Calculated properties

With PBE, we obtain for AlLa<sub>2</sub>NiO<sub>6</sub> (space group C2/m) (remark: doubtful) a computed band-gap energy of 0.24 eV.
Calculations on CoHf<sub>2</sub>Mn (space group I4mm) with PBEsol (remark: doubtful: the average over energy may be far from the value at the Fermi level itself, and can even change the other way) yield a DOS within ~0.4 eV of E<sub>F</sub> of 0.725 states/eV per atom.
With PBEsol, we obtain for NaO<sub>6</sub>TiV<sub>2</sub> (space group Cm) a max. atomic spin moment m<sub>s</sub> of 1.131 Bohr magnetons.
Calculations on Cd2SSe (space group Cm) (Cm order with 56% unlike pairs) with PBE yield a mean atomic volume of 27.9 Å^3/atom.
Calculations on KLaO<sub>6</sub>Sn<sub>2</sub> (space group P4/mmm) with r2SCAN yield a CBM effective mass of 0.24 m0.
With LAK, we obtain for L10 CoPt (space group P4/mmm) a mean atomic volume of 14.0 Å^3/atom. Experiment gives it a volume of 13.34 Å³/atom (diffraction).
With mBJ, we obtain for GeMgO<sub>6</sub>Si<sub>2</sub> (space group R3) (remark: doubtful) a CBM effective mass of 2.57 m0.
Calculations on Sr2AlNbO6 (space group P4/mmm) with rSCAN yield a CBM effective mass of 0.42 m0.
Calculations on ordered Ta<sub>0.75</sub>Nb<sub>0.25</sub>Si (space group Pmmm) with LDA yield a computed band-gap energy of 0.00 eV.
With r2SCAN+rVV10, we obtain for P-AuBr a CBM effective mass of 0.71 m0.
Calculations on Ta5WC2N4 (space group Cm) with PET-OMat-S (machine-learned potential) yield a mean atomic volume of 11.6 Å^3/atom.
Calculations on half-Heusler MnNiSb with PW91 yield a mean atomic volume of 17.4 Å^3/atom. Experiment gives it a volume of 17.29 Å³/atom (diffraction).
Calculations on Hf2S (space group P63/mmc) (+0.5% biaxial strain in the (11-20) plane) with PBE yield a perpendicular strain ε<sub>⊥</sub> along the (11-20) normal of -0.435 %.
Calculations on ordered ZnS<sub>0.75</sub>Te<sub>0.25</sub> (space group Cm) (at 2 GPa) with PBE yield a longest center-to-vertex distance in the S coordination polyhedron of 2.409 angstrom and a volumetric strain of -3.075 %.
With PBE, we obtain for N<sub>7</sub>Nb<sub>5</sub>Ta<sub>2</sub> (space group C2/m) a computed band-gap energy of 0.00 eV.
With rVV10, we obtain for SnWS2Se2 (space group Cm) a unit-cell parameter a of 13.28 angstrom, a b of 3.606 angstrom, a unit-cell edge length c of 6.911 angstrom, a crystal density of 6.023 g/cm³, an average nearest-neighbor distance ⟨d<sub>NN</sub>⟩ of 2.503 angstrom and a β (conventional cell) of 119.1 deg.
Calculations on ordered Sc<sub>0.5</sub>Al<sub>0.5</sub>N (space group P-3m1) (+1.5% biaxial strain in the (0001) plane) with PET-OMAD-S (machine-learned potential) yield a lowest optical phonon frequency at Γ (imaginary shown as negative) of 119.9 cm-1.
Calculations on CdCu2 (space group I4/mmm) with PBEsol yield a DOS within ~0.2 eV of E<sub>F</sub> of 0.295 states/eV per atom.
Calculations on a 2D form of BiSbTe<sub>3</sub> with HSE06@PBE yield a computed minimum direct energy gap of 1.391 eV.
Calculations on ordered HgS<sub>0.6</sub>Te<sub>0.4</sub> (space group I4/mmm) with PET-OMat-S (machine-learned potential) yield a lowest optical phonon frequency at Γ (imaginary shown as negative) of -49.93 cm-1.
Calculations on TiVGe2Si2 (space group F222) with rSCAN yield a computed band-gap energy of 0.00 eV.
Calculations on InSe (space group Pnnm) with PBE yield an enthalpy of formation of -0.48 eV atom⁻¹. When InSe (phase not stated) is measured, the formation enthalpy is -28 kcal/mol, or -0.607 eV/atom (298 K).
Calculations on SnGeSiN4 (space group Pm) with PET-OMAD-S (machine-learned potential) yield a G<sub>H</sub> of 61.04 GPa and a Hill-averaged Young's modulus of 162.6 GPa.
With PBEsol, we obtain for NW (space group P6<sub>3</sub>mc) a bulk modulus B<sub>0</sub> of 322 GPa. When NW (P-6m2) is measured, the bulk modulus is 342 GPa (powder, hydrostatic volume compression).
Calculations on CuMgSn (space group F-43m) with PBE yield a DOS within ~0.2 eV of E<sub>F</sub> of 0.340 states/eV per atom and a mean Fermi speed of 9.965 10⁵ m/s.
Calculations on WMoO6 (space group P4mm) (-0.5% biaxial strain in the (001) plane) with PET-MAD-S 1.6 (machine-learned potential) yield a mean atomic volume of 14.0 Å^3/atom.
Calculations on CaS<sub>3</sub>V (space group P4mm) (spins alternating (001) planes) with PBE yield a mean atomic volume of 22.6 Å^3/atom.
With PBE, we obtain for Ga<sub>2</sub>Pd<sub>2</sub>Sm (space group I4/mmm) (-2.4% uniaxial strain along [100], other dimensions held) a magnetic moment per atom of 1.20 Bohr magnetons per atom.
Calculations on PdPt<sub>2</sub> (space group P-3m1) with PBE yield a DOS within ~0.2 eV of E<sub>F</sub> of 1.902 states/eV per atom and a mean Fermi speed of 3.355 10⁵ m/s.
Calculations on ordered Mg<sub>0.5</sub>Zn<sub>0.5</sub>O (space group R-3m) (-1% biaxial strain in the (0001) plane) with PBEsol yield a perpendicular strain ε<sub>⊥</sub> along the (0001) normal of 0.625 %.
With rigid-ion Morse (force field), we obtain for O<sub>3</sub>SiZn (space group C2/m) (-2.4% biaxial strain in the (010) plane) (remark: doubtful: it relaxed to a cell whose proportions differ from the given one's by over 8%) a strain-induced change in total energy of 7.135 meV per atom and a ⟨σ<sub>∥</sub>⟩ (tension positive) of -4.206 GPa.
Calculations on HfPtSe<sub>4</sub> (space group P2/m) with PBE (remark: doubtful: it includes the strain energy of another functional's geometry) yield an enthalpy of formation of -0.76 eV atom⁻¹.